Simulation summary

1. moissanite-6H (SiC), starting from P63mc structure 2: PBEsol D_calc 3.204 g cm⁻³, average distance from each atom to its closest neighbor 1.889 angstrom, unit-cell edge length a 3.084 angstrom, lattice parameter c 15.13 angstrom, minimum distance from Si to any other atom 1.888 angstrom [experiment: density 3.21 g/cm³ (6H), a = 3.081, c = 15.127 Å (6H hexagonal, 300 K, synchrotron powder XRD)]
2. SnTiCa2O6 (P4/mmm, No. 123): PBE electron effective mass m* 0.65 mₑ
3. cubic ZrH2: LDA mean atomic volume 9 Å³ per atom [experiment: ZrH2 (I4/mmm): volume 9.25 Å³/atom (diffraction)]
4. Nb2Ta2AsP3 (Pmm2, No. 25), uniaxial strain ∥ [100]: -2.4%: PBEsol mean atomic volume 16 Å³ per atom
5. Al2In2N3Sb (P3m1, No. 156), (0001) biaxial strain, ε = -1%: r2SCAN+D3(BJ) mean atomic volume 16 Å³ per atom
6. LiGaS2 (P21), +3.6% uniaxial strain along [100]: PBEsol+D3(BJ) theoretical minimum direct energy gap 2.216 eV [experiment: unstrained LiGaS2 (Pna21): band gap 3.93 eV (300 K, optical absorption)]
7. TiW (Cmmm): PBE mean atomic volume 16 Å³ per atom
8. TiHfO4 (P2/c, No. 13), (001) biaxial strain, ε = +1.6%: rSCAN theoretical band gap 3.4 eV [experiment: TiHfO4 (orthorhombic, Pbcn): optical gap 3.42 eV (film, annealed, indirect allowed transition, XPS Hf:Ti 0.38:0.62, optical absorption)]
9. Ni2GeSi (P21): vdW-DF-cx theoretical band gap 0.0 eV
10. TiHfS4 (P-4m2, No. 115), at a pressure of 16 GPa: revPBE mean atomic volume 17 Å³ per atom
11. WPtSe4 (P3m1, No. 156): TPSS (remark: doubtful) electronic DOS in a window of about ±0.2 eV centered on the Fermi energy 0.189 states/eV per atom
12. monoclinic WO3 (P2_1/c, No. 14), ε_biax = +4.5% in the (001) plane, all other strains zero: PBE E(ε) − E(0) 43.76 meV per atom, average in-plane normal stress (+ tensile, − compressive) 8.936 GPa
13. VNbCN (P3m1): PET-OMat-S (machine-learned potential) bulk modulus B0 291 GPa
14. Au7Ta (Im-3m, No. 229): EAM (force field) (remark: doubtful: the cell is unstable against strain in DFT) bulk modulus B0 155 GPa
15. cubic CsPbCl3 (Pm-3m), +1.6% biaxial strain in the (001) plane: PBE E(ε) − E(0) 2.800 meV per atom, average in-plane normal stress (+ tensile, − compressive) 0.798 GPa
16. ZnCdSe2 (P3m1, No. 156), at a pressure of 2 GPa: PBEsol theoretical band gap 0.7 eV [experiment: ZnCdSe2 (alloy, F-43m) at ambient pressure: band gap 2.1 eV (experimental value quoted from Adachi's 2009 compilation)]